[revPBE] MnZnF4 (space group Cmmm), neutral Mn vacancy, 24-atom cell: M_tot per cell = 13 μ_B, max. atomic spin moment m_s = 4.622 μ_B
[GGA-PBEsol] Heusler LiAg2In (space group Fm-3m), Sn_{Li}, substitution level 1/8: substitutional energy = 1.00 eV
[SevenNet-l3i5 (machine-learned potential)] Cs2CdF4 (space group I4/mmm): G_Hill = 13.65 GPa, E_Hill = 35.68 GPa, elastic constant C11 = 56.64 GPa, elastic constant C12 = 16.26 GPa, elastic constant C13 = 19.55 GPa, elastic constant C33 = 52.99 GPa
[PBEsol+D3(BJ)] Sb4Se3S3 (space group P2/m): calculated bandgap energy = 0.00 eV; vs expt.: Sb4Se3S3 (alloy, Pnma): band gap = 1.33 eV (nanostructure, optical absorption)